Simulation summary

Compound & Space group & System & Functional & Remark & Result & experiment \\
\hline
bismuth orthoniobate & Cmmm, #65 & - & GGA-PBEsol & - & mean electron effective mass 0.53 electron masses & - \\
ZrTi3MoN5 & R3m, #160 & - & PET-OMat-S (machine-learned potential) & - & bulk modulus 269 GPa & - \\
Li2TaNbO6 & R3 & -1.5% biaxial strain in the (0001) plane & MACE-MPA-0 (machine-learned potential) & - & energy relative to the unstrained cell 3.401 meV/atom; mean in-plane stress, positive in tension -3.416 GPa & - \\
cubic double perovskite barium yttrium tantalate & - & +2% strain applied along the [110] axis & GW (G0W0 from PBE) & - & theoretical band gap 4.67 eV & unstrained Ba2YTaO6 (Fm-3m): band gap = 4.6 eV (powder, diffuse reflectance) \\
Li8PbGeO8 & Amm2, #38 & - & GGA-PBE & - & theoretical band gap 1.93 eV & - \\
GeHgTe2 & R-3m, #166 & - & PET-MAD-S 1.6 (machine-learned potential) & - & volume 27.6 Å³ per atom & - \\
PtSi & P213 & on the lattice of CoSi & GGA-PBEsol & - & mean distance to the nearest neighbour 2.256 Å; mean distance from the Pt site to its 13 nearest neighbours 2.530 Å & - \\
ScTaV2Re2 & Imm2, #44 & - & GGA-PBEsol & - & volume 15.7 Å³ per atom & - \\
KLuSeTe & Pmm2, #25 & - & PW91 & doubtful: it includes the strain energy of another functional's geometry & formation energy -1.34 eV per atom & - \\
Pb4SnTe5 & C2/m, #12 & (100)-plane biaxial strain: +1% & MACE-MPA-0 (machine-learned potential) & - & energy relative to the unstrained cell 1.291 meV/atom; mean in-plane stress, positive in tension 0.589 GPa & - \\
TaAsCl & - & two-dimensional crystal, uniaxial strain εxx = +1.6%, x ∥ shortest lattice vector & GGA-PBE & doubtful: the cells may differ in a second way, such as a distortion that only some of them made, so their differences needn't come from the stated change; without LO-TO splitting & highest zone-center phonon frequency 305 cm⁻¹ & - \\
Sr3Ti2ZrO9 & P4/mmm, #123 & - & GGA-PBE & - & volume 13.0 Å³ per atom & - \\
InAlN2 & P3m1, #156 & +4.5% equibiaxial strain in (0001), other strain components zero & HSE06@PBE & - & theoretical smallest direct gap 1.578 eV & Al0.5In0.5N (alloy, wurtzite, P63mc): optical gap = 2.56 eV (film, sputtered on sapphire, degenerate n-type 10^20-10^21 cm-3, Burstein-Moss shifted) \\
HgSiN2 & P3m1, #156 & +2.4% equibiaxial strain in (11-20), other strain components zero & GGA-PBEsol & - & theoretical band gap 0.00 eV & - \\
cadmium metaarsenate & P-31m, #162 & +3% equibiaxial strain in (0001), other strain components zero & GGA-PBEsol & - & static dielectric constant 13.3 & - \\
WCoGe2Si2 & P4/mmm, #123 & - & GGA-PBEsol & without LO-TO splitting & highest zone-center phonon frequency 384 cm⁻¹ & - \\
Al4P3As & Amm2, #38 & - & r2SCAN meta-GGA & - & formation energy -0.71 eV per atom & - \\
PbSn3S4 & R-3m, #166 & - & r2SCAN meta-GGA & - & volume 24.9 Å³ per atom & - \\
greenockite (cadmium monosulfide) & - & shear strain of +4.5% between the [0001] and [1-100] directions & GGA-PBEsol & - & mean distance to the nearest neighbour 2.519 Å; shortest distance from S to its first shell of neighbours 2.519 Å; longest distance from S to its first shell of neighbours 2.528 Å & - \\
titanium(IV) selenide & - & two-dimensional crystal, biaxial in-plane strain ε = +2.4% & GGA-PBEsol & - & mean distance to the nearest neighbour 2.548 Å; height between the outermost atoms 3.036 Å; shortest distance from Ti to its first shell of neighbours 2.548 Å; longest distance from Ti to its first shell of neighbours 2.548 Å & - \\
BiSbSeTe2 & Imm2 & +2.25% uniaxial strain along [100], other dimensions held & GGA-PBE & - & mean distance to the nearest neighbour 3.075 Å; shortest distance from Sb to its first shell of neighbours 2.940 Å; longest distance from Sb to its first shell of neighbours 3.412 Å & - \\
B2CS & R3m & at 4.5 GPa & DFT-LDA & - & theoretical band gap 0.82 eV & - \\
Ni3In2PBr & R3m, #160 & (0001)-plane biaxial strain: +2% & WC & - & density of states within about 0.2 eV of the Fermi level 0.451 states/eV per atom & - \\
Ga5PAs4 & R3m, #160 & +1% equibiaxial strain in (0001), other strain components zero & GGA-PBE & - & mean distance to the nearest neighbour 2.471 Å; shortest distance from P to its first shell of neighbours 2.396 Å; longest distance from P to its first shell of neighbours 2.463 Å & - \\
MnFePtNi5 & Immm, #71 & under uniaxial strain of +2% in the [001] direction, other dimensions fixed & r2SCAN meta-GGA & - & theoretical band gap 0.00 eV & - \\
alpha-MnTe & P63/mmc & -3% biaxial strain in the (0001) plane & PBE+rVV10L & doubtful & density of states within about 0.2 eV of the Fermi level 0.190 states/eV per atom & - \\
Cr3Mn3Pt2 & P-6m2, #187 & fixed Mo3Mn3Pt2 cell & GGA-PBEsol & doubtful & mean distance to the nearest neighbour 2.474 Å; mean distance from the Cr site to its 12 nearest neighbours 2.659 Å & - \\
Ga2InN3 & Immm, #71 & - & DFT-LDA & - & theoretical band gap 0.16 eV & - \\
MoGeSi & I4mm, #107 & (001)-plane biaxial strain: -2% & GGA-PBEsol & - & density of states within about 0.2 eV of the Fermi level 0.154 states/eV per atom; mean Fermi velocity 4.616 10⁵ m/s; energy relative to the unstrained cell 16.75 meV/atom; mean in-plane stress, positive in tension -9.717 GPa & - \\
RbMoRuAs2 & I-4m2 & - & AM05 & - & density of states within about 0.2 eV of the Fermi level 0.609 states/eV per atom & - \\
Ag3TaSb2O9 & P-3m1, #164 & - & MACE-MPA-0+D3(BJ) (machine-learned potential) & - & shear modulus (Hill average) 84.81 GPa; Young's modulus (Hill average) 217.9 GPa; elastic constant C11 278.5 GPa; elastic constant C12 109.3 GPa; elastic constant C13 122.2 GPa; elastic constant C33 256.2 GPa & - \\
Th2S3-type Ti2O3 & Pnma & +1% biaxial strain in the (001) plane & GGA-PBE & - & volume 9.3 Å³ per atom & unstrained Ti2O3 (R-3c): volume = 10.44 Å³/atom (diffraction) \\